Calculated properties

Q: What does GGA-PBEsol give for a freestanding sheet of NbS2?
A: The work function Φ is 5.41 eV.

Q: What does GGA-PBEsol give for a sheet of TaSn2S5Se?
A: The work function Φ is 5.78 eV.

Q: What does GGA-PBE give for the (11-20) face of AlTi2C MAX phase (7.7-Å-thick slab)?
A: The work function Φ is 3.19 eV.

Measurements on the (001) surface of TiC (Fm-3m) find a work function of 3.8 eV ((001) face, experiment quoted from Oshima et al.).
Task: estimate the GGA-PBEsol result for the (001) face of rock-salt TiC (10.7-Å-thick slab).
Answer: work function Φ 4.69 eV

Task: estimate the LDA result for the (010) face of monoclinic Al3Ir (space group C2/m) (8.7-Å-thick slab).
Answer: work function Φ 4.30 eV

Task: estimate the r²SCAN result for the (110) surface of HfTi2N3 (space group I4/mmm) (8.7 Å film).
Answer: work function Φ 2.31 eV

Q: What does RPBE give for the (0001) surface of Ag3Cd (space group P63/mmc) (7.2 Å film)?
A: The work function Φ is 4.21 eV.

Q: What does r²SCAN give for the (010) face of orthorhombic PtIr (space group Pmmn) (5.8-Å-thick slab)?
A: The work function Φ is 5.61 eV.

Task: estimate the GGA-PBEsol result for a (001) surface slab of WSi2 (around 8 angstroms thick, outermost silicon swapped out for germanium).
Answer: work function Φ 4.51 eV

Q: What does GGA-PBE give for the (010) face of orthorhombic Cu2GeSe3 (11.9-Å-thick slab)?
A: The work function Φ is 4.77 eV.

Q: What does GGA-PBEsol give for the (010) face of orthorhombic FeB4 (10.5-Å-thick slab) (remark: doubtful)?
A: The work function Φ is 5.84 eV.

Task: estimate the r²SCAN result for the (11-20) face of rhombohedral TiZrN2 (space group R-3m) (4.7-Å-thick slab).
Answer: work function Φ 2.91 eV